Calculations on Sn7S2Se2Te3 in C2/m with LDA yield an average volume per atom of 26.9 Å^3/atom.
With revM06, we obtain for orthorhombic HfO2 in Pbcn (on the lattice of TiO2) a calculated minimum direct energy gap of 8.569 eV. In experiments on unstrained HfO2 (phase not stated), the smallest direct gap is 5.9 eV.
With GGA-PBEsol, we obtain for AuB in P-3m1 a basal-plane ρλ of 7.471 10⁻¹⁶ Ω m² and a ρ0λ along c of 8.681 10⁻¹⁶ Ω m².
Calculations on hexagonal CsVI3 in P6_3/mmc with HSE (remark: not the ground state) yield a minimum optical phonon frequency ω_min at the Γ point (imaginary modes negative) of 17.80 cm^-1.
With SCAN, we obtain for cubic Sr2ZrMnO6 in Fm-3m (remark: not the ground state) a net magnetization of 0.30 μ_B/atom.
With MACE-MPA-0 (machine-learned potential), we obtain for B19 VPt (+0.8% uniaxial strain along [010]) an average volume per atom of 14.4 Å^3/atom. Experimentally, unstrained VPt (P4/mmm) has a volume of 14.08 Å³/atom (diffraction).
With r²SCAN, we obtain for orthorhombic Rh2Ni2Mg3In in Fmmm (-3% biaxial strain in the (100) plane) a minimum optical phonon frequency ω_min at the Γ point (imaginary modes negative) of 52.89 cm^-1.
With WC, we obtain for monoclinic InGa2BSb4 in Pm a mean density of states in a window of roughly ±0.2 eV centred on EF of 0.051 states/eV per atom.
Calculations on monoclinic La2MoWN6 in Pm with WC yield a ΔHf of -1.30 eV/atom.
Calculations on orthorhombic InGaAl2N4 in Amm2 with HSE yield a calculated minimum direct energy gap of 2.900 eV.
With r²SCAN, we obtain for tetragonal K2RuClBr5 in I4mm (remark: doubtful: it relaxed to a cell whose proportions differ from the given one's by over 8%; without LO-TO splitting) an ω_max(Γ) of 318 cm^-1.
Calculations on BaSnO3 in C2/m with AK13 yield an average high-frequency dielectric constant of 3.509 and a long-wavelength index of refraction (isotropic average) of 1.873. In the lab, BaSnO3 (Pm-3m) shows a refractive index of 1.94 (single crystal, at 1000 nm, melt-grown). In the lab, BaSnO3 (cubic perovskite, Pm-3m) shows an electronic permittivity of 3.3 (single crystal).
With LDA, we obtain for Sr2AlO4 in I4/mmm an average volume per atom of 12.3 Å^3/atom.
With HSE06+D3(BJ), we obtain for rhombohedral Ge4SF6 in R3 (at 1.5 GPa) an average volume per atom of 16.5 Å^3/atom.
With rMS-RPBEl, we obtain for tetragonal GaAl4N5 in I-4 a hole eff. mass (directional harmonic avg.) of 0.610 m_0.
Calculations on trigonal NaSnAs in P3m1 with RPA@r²SCAN yield a ΔHf of -0.40 eV/atom.
Calculations on orthorhombic AgZnIn2 in Amm2 with r²SCAN+SOC yield a mean density of states in a window of roughly ±0.2 eV centred on EF of 0.299 states/eV per atom and an average vF of 12.22 10⁵ m/s.
With LDA, we obtain for cubic Zr6CuGa in Pm-3 a mean density of states in a window of roughly ±0.2 eV centred on EF of 0.908 states/eV per atom.
With rMS-RPBEl, we obtain for tetragonal Ti2W in I4/mmm an average volume per atom of 16.6 Å^3/atom.
With mBEEF, we obtain for tetragonal Zr2PtSi2 in P4/mbm an average volume per atom of 16.5 Å^3/atom.
Calculations on monoclinic Si7C in Pm (on the lattice of Ge7C) with r²SCAN yield a minimum optical phonon frequency ω_min at the Γ point (imaginary modes negative) of 125.6 cm^-1.
With WC, we obtain for tetragonal Mg2TeSe in P4/mmm (1 + 1 superlattice) a me* of 0.23 m_0.
Calculations on TiS2 in P63mc (+2.4% biaxial strain in the (0001) plane) with HSE12 yield a calculated minimum direct energy gap of 1.528 eV.
With HSE, we obtain for Ba2Au2In in Immm a calculated bandgap energy of 0.00 eV.